Calculated properties

Within r2SCAN meta-GGA, B1 gallium(III) phosphide is found to have a density of states within about 0.2 eV of the Fermi level of 0.510 states/eV per atom, a mean Fermi velocity of 8.113 10⁵ m/s, a shear modulus (Hill average) of 38.90 GPa, a Young's modulus (Hill average) of 103.2 GPa, an elastic constant C11 of 185.4 GPa and an elastic constant C12 of 55.82 GPa. As measured, GaP (F-43m) has a shear modulus of 56.5 GPa. As measured, GaP (zincblende, F-43m) has a Young's modulus of 142.9 GPa (isotropic polycrystal average).
Rh3Zn2Sb (P-3m1) was studied in LAK, where its density of states within about 0.2 eV of the Fermi level equals 0.492 states/eV per atom.
Within r2SCAN meta-GGA, NbTi4N5 (I4/mmm) is found to have a density of states within about 0.2 eV of the Fermi level of 0.410 states/eV per atom, a shear modulus (Hill average) of 188.5 GPa, a Young's modulus (Hill average) of 468.0 GPa, an elastic constant C11 of 541.9 GPa, an elastic constant C12 of 223.0 GPa and an elastic constant C13 of 136.8 GPa.
Within HSE06 hybrid DFT, Zn2LaSi2 (P4/mmm) (on the lattice of Mg2LaSi2) is found to have a density of states within about 0.2 eV of the Fermi level of 0.232 states/eV per atom.
Within HSE12, Sn4AgAuPd2 (P-3m1, no. 164) (+1.5% uniaxial strain along [0001], other dimensions held) is found to have a density of states within about 0.2 eV of the Fermi level of 0.277 states/eV per atom and a uniaxial stress, positive in tension of 2.267 GPa.
Ge2Si2C (Imm2, no. 44) (at 8 GPa) was studied in DFT (PBEsol) (remark: doubtful: the k-mesh, or the interpolation on it, may be too coarse), where its density of states within about 0.2 eV of the Fermi level equals 0.123 states/eV per atom.
Hf3ZrFe4 (P4/mmm) was studied in MS-PBEl, where its density of states within about 0.2 eV of the Fermi level equals 0.178 states/eV per atom.
Sn (tin) (Pm-3n, no. 223) was studied in DFT (PBEsol) (remark: doubtful: the k-mesh, or the interpolation on it, may be too coarse), where its density of states within about 0.2 eV of the Fermi level equals 0.578 states/eV per atom.
ScP (scandium phosphide) (P-6m2, no. 187) (-1.5% uniaxial strain along [11-20]) was studied in rSCAN, where its density of states within about 0.2 eV of the Fermi level equals 0.094 states/eV per atom.
Within DFT-LDA, Ga3AlNBi3 (Pmm2, no. 25) is found to have a density of states within about 0.2 eV of the Fermi level of 0.443 states/eV per atom.
Within HSE06 hybrid DFT, TiS (P-6m2) is found to have a density of states within about 0.2 eV of the Fermi level of 0.098 states/eV per atom.
Bi2Zn2Ba (P-3m1, no. 164) was studied in BEEF-vdW, where its density of states within about 0.2 eV of the Fermi level equals 0.122 states/eV per atom.
Within HSE06 hybrid DFT, Ta2Pt (I4/mcm) is found to have a density of states within about 0.2 eV of the Fermi level of 0.463 states/eV per atom.
Ni3Al3Co2 (Pm, no. 6) was studied in r2SCAN+rVV10, where its density of states within about 0.2 eV of the Fermi level equals 0.515 states/eV per atom, its spin polarisation near the Fermi level equals -26.41 % and its largest spin moment on one atom equals 1.320 μB.
Within DFT-LDA, PtFe2B2 (P4/mbm, no. 127) (on the lattice of Fe2NiB2) is found to have a density of states within about 0.2 eV of the Fermi level of 0.919 states/eV per atom, a spin polarisation near the Fermi level of -8.11 % and a largest spin moment on one atom of 0.196 μB.
Within HSE06 hybrid DFT, TaTi2C (P63/mmc, no. 194) (at 15 GPa) is found to have a density of states within about 0.2 eV of the Fermi level of 0.596 states/eV per atom.
Within HSE06 hybrid DFT, GaInFe4N2 (P-6m2, no. 187) is found to have a density of states within about 0.2 eV of the Fermi level of 0.335 states/eV per atom, a spin polarisation near the Fermi level of -54.67 % and a largest spin moment on one atom of 3.578 μB.
Al4Nb2Nd (I4/mmm, no. 139) was studied in PBEsol+U, where its density of states within about 0.2 eV of the Fermi level equals 4.106 states/eV per atom, its spin polarisation near the Fermi level equals 7.73 % and its largest spin moment on one atom equals 0.119 μB.
PuSb (plutonium monoantimonide) (P4/mmm, no. 123) was studied in OFR2, where its density of states within about 0.2 eV of the Fermi level equals 1.823 states/eV per atom, its mean Fermi velocity equals 1.702 10⁵ m/s, its spin polarisation near the Fermi level equals 73.04 % and its largest spin moment on one atom equals 5.376 μB. Measurements on PuSb (Fm-3m) find an ordered moment of 0.63 μB (for Pu).
In2CdSc (P4/mmm, no. 123) was studied in DFT (PBEsol), where its density of states within about 0.2 eV of the Fermi level equals 0.354 states/eV per atom and its mean Fermi velocity equals 7.476 10⁵ m/s.
CuCo2CrN (P4/mmm, no. 123) (on the lattice of CrCo2PdN) was studied in r2SCAN meta-GGA, where its density of states within about 0.2 eV of the Fermi level equals 0.757 states/eV per atom, its spin polarisation near the Fermi level equals -15.31 % and its largest spin moment on one atom equals 2.837 μB.
Pt2MnHf (P4/mmm, no. 123) was studied in DFT (PBEsol), where its density of states within about 0.2 eV of the Fermi level equals 0.533 states/eV per atom, its mean Fermi velocity equals 3.976 10⁵ m/s, its spin polarisation near the Fermi level equals -84.29 %, its shear modulus (Hill average) equals 106.5 GPa, its Young's modulus (Hill average) equals 275.1 GPa and its elastic constant C11 equals 313.2 GPa.
Rb2NaZnF6 (Fm-3m) was studied in MS0, where its density of states within about 0.2 eV of the Fermi level equals 0.859 states/eV per atom.
Within r2SCAN+D3(BJ), AuS (gold monosulfide) (P63/mmc, no. 194) is found to have a density of states within about 0.2 eV of the Fermi level of 0.654 states/eV per atom, a mean Fermi velocity of 4.971 10⁵ m/s and an energy relative to the P21/c structure of 371.5 meV/atom.
Pt4VSi5 (P3m1, no. 156) (+0.8% biaxial strain in the (0001) plane) was studied in DFT (PBEsol), where its density of states within about 0.2 eV of the Fermi level equals 0.379 states/eV per atom, its energy relative to the unstrained cell equals 1.927 meV/atom and its mean in-plane stress, positive in tension equals 2.439 GPa.
Ga3PtCd3Ge2 (P-62m, no. 189) (at 9 GPa) was studied in HSE06 hybrid DFT (remark: doubtful), where its density of states within about 0.2 eV of the Fermi level equals 0.240 states/eV per atom.
NiCo5 (Cmmm, no. 65) (+1.6% uniaxial strain along [100], other dimensions held) was studied in DFT (PBEsol), where its density of states within about 0.2 eV of the Fermi level equals 1.119 states/eV per atom, its spin polarisation near the Fermi level equals -73.39 %, its largest spin moment on one atom equals 1.698 μB, its energy relative to the unstrained cell equals 2.730 meV/atom and its uniaxial stress, positive in tension equals 4.980 GPa.
Au2In3Sb3P2 (C2/m, no. 12) was studied in PBEsol+D3, where its density of states within about 0.2 eV of the Fermi level equals 0.429 states/eV per atom.
Within HSEsol, RhAl2 (Fm-3m) is found to have a density of states within about 0.2 eV of the Fermi level of 0.397 states/eV per atom and a mean Fermi velocity of 9.831 10⁵ m/s.
PbInSb (P63mc, no. 186) (-1.5% biaxial strain in the (0001) plane) was studied in r2SCAN+rVV10, where its density of states within about 0.2 eV of the Fermi level equals 0.356 states/eV per atom.
Within DFT-LDA, Heusler Co2MnGe is found to have a density of states within about 0.2 eV of the Fermi level of 0.354 states/eV per atom, a mean Fermi velocity of 4.648 10⁵ m/s, a spin polarisation near the Fermi level of 82.06 % and a largest spin moment on one atom of 2.898 μB. As measured, it has an ordered moment of 3.25 μB (for Mn, XMCD).
Sc3Pt2Ga (Immm) (+1% biaxial strain in the (010) plane, other dimensions held) was studied in r2SCAN meta-GGA, where its density of states within about 0.2 eV of the Fermi level equals 0.496 states/eV per atom, its energy relative to the unstrained cell equals 2.720 meV/atom and its mean in-plane stress, positive in tension equals 2.473 GPa.